DFT results

Experimentally, OsSb2 (Pnnm) has a = 5.941, b = 6.687, c = 3.211 Å (diffraction, on the paper's own axes). Calculations on OsSb2 (space group Pnnm) with RPBE yield a lattice constant a of 6.044 Å, a lattice constant b of 6.798 Å and a lattice constant c of 3.276 Å.

When TmPt2 (Fd-3m) is measured, a = 7.556 Å (MgCu2 type (C15)). Calculations on TmPt2 (space group Fd-3m) with LDA yield a lattice constant a of 7.482 Å.

Experimentally, AlCuS2 (I-42d) has a = 5.323 Å. Calculations on chalcopyrite AlCuS₂ with LAK yield a lattice constant a of 5.379 Å and a lattice constant c of 10.537 Å.

In experiments on NaInTe2O6 (Pbca), a = 8.265, b = 13.568, c = 10.673 Å (298 K, diffraction, on the paper's own axes). Calculations on orthorhombic NaInTe₂O₆ (space group Pbca, #61) with vdW-DF3-opt2 yield a lattice constant a of 8.141 Å, a lattice constant b of 13.677 Å and a lattice constant c of 10.750 Å.